DFT results

DFT-LDA gives ZrSPo in Pnma (+1% uniaxial strain along [100]) a volume per atom of 26.0 Å3/atom.

PET-OMat-S (machine-learned potential) gives PdAuAg<sub>2</sub>Sn<sub>6</sub> in P2 ([100] axis strained uniaxially by -0.8%) (remark: doubtful: it relaxed to a cell whose proportions differ from the given one's by over 8%) a volume per atom of 24.0 Å3/atom.

GFN1-xTB (tight binding) gives rock-salt TiC in Fm-3m (-1% uniaxial strain along [110]) a volume per atom of 9.8 Å3/atom. Measurements on unstrained TiC (Fm-3m) find a volume of 10.13 Å³/atom (diffraction).

DFT (PBEsol) gives CoPtNiSi3 in Pmm2 a volume per atom of 13.4 Å3/atom.